{"compound": "GaAlAs2", "space_group": "Pmm2", "method": "DFT-PBEsol", "remark": "without LO-TO splitting", "ω_max(Γ) [cm^-1]": 368}
{"compound": "N2Te3O", "space_group": "Cc", "method": "r2SCAN+D3(BJ)", "remark": "without LO-TO splitting", "ω_max(Γ) [cm^-1]": 768}
{"compound": "Cr2V", "space_group": "Fd-3m", "method": "MACE-MPA-0 (machine-learned potential)", "remark": "without LO-TO splitting", "ω_max(Γ) [cm^-1]": 311}
{"compound": "Cu2AuIn", "space_group": "P4/mmm", "method": "DFT (r2SCAN)", "remark": "without LO-TO splitting", "ω_max(Γ) [cm^-1]": 186}
{"compound": "Lu3O4Br", "space_group": "P4/mmm", "method": "r2SCAN+D3(BJ)-ATM", "remark": "without LO-TO splitting", "ω_max(Γ) [cm^-1]": 579}
{"compound": "Cu3ZnMg2", "space_group": "R-3m", "method": "hybrid DFT (HSE06)", "remark": "without LO-TO splitting", "ω_max(Γ) [cm^-1]": 285}
{"compound": "Cr4VTi", "space_group": "F-43m", "system": "keeping the TiTaCr4 lattice", "method": "MACE-MPA-0 (machine-learned potential)", "remark": "without LO-TO splitting", "ω_max(Γ) [cm^-1]": 296}
{"compound": "SbTeS2", "space_group": "P1", "system": "keeping the AsTeS2 lattice", "method": "rVV10", "remark": "without LO-TO splitting", "ω_max(Γ) [cm^-1]": 309}
{"compound": "O", "space_group": "P3221", "method": "r2SCAN+D3(BJ)", "remark": "without LO-TO splitting", "ω_max(Γ) [cm^-1]": 1020}
{"compound": "Ti3GeO8", "space_group": "P-4m2", "method": "DFT-PBEsol", "remark": "without LO-TO splitting", "ω_max(Γ) [cm^-1]": 717}
{"compound": "Mg2Ba2As2O", "space_group": "I4/mmm", "method": "hybrid DFT (HSE06)", "remark": "without LO-TO splitting", "ω_max(Γ) [cm^-1]": 400}
{"compound": "Fe3Ge", "space_group": "Pm-3m", "system": "-2% strain applied along the [111] axis", "method": "hybrid DFT (HSE06)", "remark": "without LO-TO splitting", "ω_max(Γ) [cm^-1]": 301}
{"compound": "Ag2Ba2SeTeH2", "space_group": "P4mm", "system": "keeping the Ba2Ag2SeTeF2 lattice", "method": "DFT (r2SCAN)", "remark": "without LO-TO splitting", "ω_max(Γ) [cm^-1]": 811}
{"compound": "tin tetrafluoride", "space_group": "I-43m", "system": "under an applied pressure of 6 GPa", "method": "HSE06+D3", "remark": "without LO-TO splitting", "ω_max(Γ) [cm^-1]": 619}
{"compound": "rock-salt SrO", "space_group": "Fm-3m", "system": "+1% uniaxial strain along [110]", "method": "DFT (r2SCAN)", "remark": "without LO-TO splitting", "ω_max(Γ) [cm^-1]": 223, "measured": "unstrained SrO (Fm-3m): highest zone-centre phonon = 224 cm⁻¹"}
{"compound": "In4NAs3", "space_group": "P3m1", "system": "under an applied pressure of 4.5 GPa", "method": "MACE-MPA-0 (machine-learned potential)", "remark": "without LO-TO splitting", "ω_max(Γ) [cm^-1]": 523}
{"compound": "Ga2InP3", "space_group": "Cmc21", "method": "DFT-PBEsol", "remark": "without LO-TO splitting", "ω_max(Γ) [cm^-1]": 379}
{"compound": "ordered TiS0.5Se0.5Te", "space_group": "P3m1", "method": "rVV10", "remark": "without LO-TO splitting", "ω_max(Γ) [cm^-1]": 326}
{"compound": "Lu3Se2SF3", "space_group": "R32", "method": "DFT (r2SCAN)", "remark": "without LO-TO splitting", "ω_max(Γ) [cm^-1]": 375}
{"compound": "InPb", "space_group": "P4/mmm", "method": "HISS", "remark": "without LO-TO splitting", "ω_max(Γ) [cm^-1]": 94}
{"compound": "Cr3Ge", "space_group": "Pm-3n", "method": "SevenNet-l3i5 (machine-learned potential)", "remark": "without LO-TO splitting", "ω_max(Γ) [cm^-1]": 320}
{"compound": "GaCo3Sc2", "space_group": "R-3m", "system": "-0.5% strain applied along the [1-100] axis", "method": "hybrid DFT (HSE06)", "remark": "without LO-TO splitting", "ω_max(Γ) [cm^-1]": 365}
{"compound": "chalcopyrite silver gallium telluride", "system": "(110)-plane biaxial strain: +3%", "method": "DFT (r2SCAN)", "remark": "without LO-TO splitting", "ω_max(Γ) [cm^-1]": 193}
{"compound": "Ir2TaMg", "space_group": "Fm-3m", "method": "DFT (r2SCAN)", "remark": "without LO-TO splitting", "ω_max(Γ) [cm^-1]": 321}